Simulation summary

Formula & Space group & System & Method & Remark & Result & measured \\
\hline
Ga3AlO6 & R3 & Sn substituting for Ga (site 1 of 3), 1 in 12 & r2SCAN+rVV10 & - & calculated widest gap near the Fermi level 3.555 eV; calculated gap between filled and empty levels 0.000 eV & Al0.5Ga1.5O3 (alloy, monoclinic beta, C2/m): band gap = 5.15 eV (film, XPS energy loss onset) \\
rhodochrosite (manganese carbonate) & #167 & - & DFT-PBE & - & calculated widest gap near the Fermi level 2.409 eV; calculated gap between filled and empty levels 2.409 eV & - \\
NiAs-type BaO & P63/mmc & neutral O vacancy, 36-atom cell & HSE06+D4 & - & calculated widest gap near the Fermi level 3.118 eV; calculated gap between filled and empty levels 0.715 eV & undoped BaO (rocksalt, Fm-3m): band gap = 4.0 eV \\
Zr₃HfO₈ & #115 & - & DFT-PBE & - & calculated widest gap near the Fermi level 4.166 eV; calculated gap between filled and empty levels 4.166 eV & - \\
ZnSiO₃ (zinc metasilicate) & #44 & aluminum-for-zinc substitution (AlZn), 16.7% Al substitution & DFT-PBE & doubtful: the moment doesn't fit the electron count, so bands are partly filled on this k-mesh & calculated widest gap near the Fermi level 1.822 eV; calculated gap between filled and empty levels 0.000 eV & - \\
Ge₃Si₃N₈ & #174 & neutral nitrogen-site vacancy (VN) (next to 3 Ge), simulation box of 28 atoms & DFT-PBE & doubtful & calculated widest gap near the Fermi level 1.527 eV & - \\
monoclinic hafnium oxide & #14 & - & DFT-HSE06 & - & calculated widest gap near the Fermi level 5.563 eV; calculated gap between filled and empty levels 5.563 eV & band gap = 5.7 eV (monoclinic) \\
CoSbS (cobalt antimony sulfide) & #198 & - & TPSS & - & calculated widest gap near the Fermi level 0.615 eV; calculated gap between filled and empty levels 0.615 eV & CoSbS (Pbca): band gap = 0.69 eV (polycrystal, Arrhenius slope of the intrinsic resistivity above 700 K) \\
WMoS2Se2 & Cm & neutral W-on-Mo antisite (next to 5 S and 1 Se), 24-atom cell & HSE06@PBE & - & calculated widest gap near the Fermi level 1.223 eV; calculated gap between filled and empty levels 1.223 eV & WMoS2Se2 (alloy, P63/mmc): optical gap = 1.74 eV (nanostructure, UV-Vis absorbance) \\
AlInN₂ & #26 & neutral aluminum-on-indium antisite defect (AlIn), simulation box of 32 atoms & DFT-PBE & - & calculated widest gap near the Fermi level 1.344 eV; calculated gap between filled and empty levels 1.344 eV & Al0.5In0.5N (alloy, wurtzite, P63mc): optical gap = 2.56 eV (film, sputtered on sapphire, degenerate n-type 10^20-10^21 cm-3, Burstein-Moss shifted) \\
WMoSe₄ & #187 & neutral selenium-site vacancy (VSe) (next to 3 W), simulation box of 24 atoms & rev-vdW-DF2 & - & calculated widest gap near the Fermi level 0.582 eV; calculated gap between filled and empty levels 0.582 eV & Mo0.5W0.5Se2 (monolayer, P63/mmc): optical gap = 1.65 eV (monolayer, 12 K, photoluminescence) \\
calcite-type indium borate & - & neutral oxygen-site vacancy (VO), simulation box of 40 atoms & PBE0 & - & calculated widest gap near the Fermi level 4.152 eV; calculated gap between filled and empty levels 4.152 eV & undoped InBO3 (R-3c): band gap = 5.4 eV (powder) \\
SnSi₄C₅ & #160 & antimony-for-silicon substitution (SbSi) (site 2 of 4), on 1 of 12 sublattice sites & DFT (LDA) & doubtful & calculated widest gap near the Fermi level 0.676 eV & - \\
LiH₂N & #5 & neutral lithium-site vacancy (VLi) (14-fold site), simulation box of 32 atoms & DFT-HSE06 & - & calculated widest gap near the Fermi level 3.455 eV; calculated gap between filled and empty levels 0.000 eV; net spin moment of the cell 1 μB; largest spin moment on one atom 0.193 μB & - \\
Te₂GeO₆ & #14 & phosphorus-for-oxygen substitution (PO) (site 2 of 3), on 1 of 24 sublattice sites & DFT-HSE06 & doubtful & calculated widest gap near the Fermi level 2.071 eV & - \\
In₄TeSeS₂ & #156 & - & DFT-HSE06 & - & calculated widest gap near the Fermi level 0.861 eV; calculated gap between filled and empty levels 0.861 eV & - \\